First-principles data

Task: estimate the evGW0@r2SCAN result for Al2Tl2SSe3 (P3m1) (-2% biaxial strain in the (0001) plane).
Answer: calculated minimum direct band gap 1.705 eV

Task: estimate the hybrid DFT (HSE06) result for Rb2MgCl2Br2 (I4/mmm).
Answer: electron band mass 0.37 mₑ

Q: What does DFT (LDA) give for NiCu3Al2 (Cmmm)?
A: The DOS near E_F (about ±0.2 eV) is 0.355 states/eV per atom.

Q: What does r2SCAN+D4 give for Ca2OTe (P4/nmm)?
A: The calculated minimum direct band gap is 2.273 eV.

Task: estimate the hybrid DFT (HSE06) result for Hf2W2CN2 (Imm2).
Answer: enthalpy of formation -0.63 eV per atom

Q: What does DFT-PBEsol give for Cu2CrInO4 (C2/m) (remark: not the ground state; doubtful)?
A: The harmonic average of the effective mass of holes over crystal directions is 8.973 mₑ.

Q: What does PET-MAD-S 1.6 (machine-learned potential) give for TiTa4NbC6 (P3m1)?
A: The Voigt–Reuss–Hill shear modulus is 150.2 GPa, the Hill Young's modulus E_H is 374.6 GPa, the c11 is 436.4 GPa, the c12 is 126.5 GPa, the c13 is 178.6 GPa and the c33 is 384.8 GPa.

Q: What does hybrid DFT (HSE06) give for Cu2In2TeS3 (C2) (remark: doubtful: it includes the strain energy of another functional's geometry)?
A: The ΔE_mix vs. I-42d CuInS2 and I-42d CuInTe2 is 29.77 meV per atom.

Q: What does GFN1-xTB (tight binding) give for Nb7Au (P4/mmm) (at 16 GPa) (remark: doubtful: it relaxed to a cell whose proportions differ from the given one's by over 8%; without LO-TO splitting)?
A: The ω_max(Γ) is 287 cm-1.

Task: estimate the optPBE-vdW result for Ga4AsBi3 (R3m).
Answer: enthalpy of formation -0.04 eV per atom

Q: What does hybrid DFT (HSE06) give for RuPdAlGa (Pmmm) (on the lattice of RuPdZnGa)?
A: The DOS near E_F (about ±0.2 eV) is 0.156 states/eV per atom and the mean magnitude of the group velocity on the Fermi surface is 8.747 10⁵ m/s.

Q: What does DFT (LDA) give for KCo2As2 (I4/mmm) (remark: doubtful: it includes the strain energy of another functional's geometry)?
A: The enthalpy of formation is -0.42 eV per atom.

Q: What does DFT-PBEsol give for VRh3 (Pm-3m)?
A: The bulk modulus B is 288 GPa.

Task: estimate the OFR2 result for TiSi (titanium monosilicide) (P4/mmm) (on the lattice of TiAl) (remark: doubtful).
Answer: mean magnitude of the group velocity on the Fermi surface 4.244 10⁵ m/s

Experimentally, Mn2GaC (P63/mmc) has an ordered moment of 1.51 μB (film, 150 nm, for Mn, 300 K, neutron diffraction).
Q: What does hybrid DFT (HSE06) give for Mn2GaC (P63/mmc) (on the lattice of Mo2GaC)?
A: The DOS near E_F (about ±0.2 eV) is 0.346 states/eV per atom, the DOS spin polarization near E_F is 8.14 % and the max. atomic spin moment m_s is 3.471 Bohr magnetons.

Q: What does DFT-PBEsol give for SrCdSi (I-4m2)?
A: The lowest zone-center optical phonon frequency (negative if imaginary) is 76.42 cm-1, the phonon-induced electrical resistivity parallel to the basal plane at room temperature is 53.37 uOhm cm, the e-ph resistivity at room temperature (I ∥ c) is 94.27 uOhm cm, the electron-phonon coupling parameter is 0.513 and the electronic mean free path ℓ at room temperature is 3.899 nm.

Task: estimate the r2SCAN-L result for AgAu5TaNbS8 (P-4m2).
Answer: cell volume per atom 26.9 Å^3/atom

Q: What does DFT (r2SCAN) give for Ga5N2PAs2 (R3m)?
A: The DOS near E_F (about ±0.2 eV) is 0.068 states/eV per atom.

Task: estimate the hybrid DFT (HSE06) result for ZrV3In2C2 (P3m1).
Answer: calculated band gap 0.00 eV

Q: What does r2SCAN+D3(BJ) give for TaBS (R-3m)?
A: The DOS near E_F (about ±0.2 eV) is 0.153 states/eV per atom.

Task: estimate the r2SCAN+SOC result for Cd3Se2Te (P3m1).
Answer: calculated minimum direct band gap 0.327 eV

Task: estimate the DFT-PBEsol result for Sr3Mg2Cu2As4 (P-3m1).
Answer: bulk modulus B 58 GPa

Task: estimate the HSE06+D3(BJ) result for ZrSn3S8 (R-3m).
Answer: electron band mass 0.40 mₑ

Task: estimate the DFT-PBEsol result for Cu2SnSiO6 (Pmm2) (remark: not the ground state).
Answer: net magnetic moment μ 0.20 μ_B/atom